Simulation summary

rhombohedral HgSiF6 (No. 148) was studied in PET-MAD-S 1.6 (machine-learned potential), where its volume equals 12.5 Å³ per atom.
monoclinic In2GaAsSb2 (No. 8) was studied in r2SCAN, where its volume equals 24.7 Å³ per atom.
tetragonal NaBa4CuC2O10 (No. 121) (pressurized to 6 GPa) was studied in r2SCAN+D3(BJ)+SOC, where its volume equals 13.5 Å³ per atom.
Within PBEsol, orthorhombic Ga3AlP3N (No. 25) is found to have a volume of 17.4 Å³ per atom.
tetragonal Sr2AuSb (No. 123) was studied in PBEsol, where its volume equals 29.3 Å³ per atom.
Within PBEsol, LaPdBi (F-43m) is found to have a volume of 26.7 Å³ per atom.
Within PBEsol, tetragonal Ti4Pt4In2BiSb (No. 82) is found to have a volume of 19.8 Å³ per atom.
Within SevenNet-l3i5 (machine-learned potential), tetragonal Ta4CoSi (No. 97) is found to have a volume of 16.0 Å³ per atom.
Within PBEsol, tetragonal KAlTe2 (No. 122) is found to have a volume of 35.1 Å³ per atom.
Within PBEsol, YPt (P63/mmc) is found to have a volume of 22.9 Å³ per atom.
tetragonal ordered AlP0.8As0.2 (No. 82) (pressurized to 1.5 GPa) was studied in PET-OMat-S (machine-learned potential), where its volume equals 21.0 Å³ per atom.
Within r2SCAN0, cuprite (Cu2O) is found to have a volume of 12.9 Å³ per atom. Experiment gives it a volume of 12.97 Å³/atom (diffraction).
cubic AlVO4 (No. 227) was studied in PBEsol+U, where its volume equals 11.0 Å³ per atom.
Within AM05, TiTaHfAl5 (P4/mmm) is found to have a volume of 16.4 Å³ per atom.
tetragonal ordered Mg0.5Cd0.5O (No. 122) was studied in PBEsol, where its volume equals 13.8 Å³ per atom.
Within r2SCAN, tetragonal Rb2MgSiO4 (No. 121) is found to have a volume of 15.9 Å³ per atom.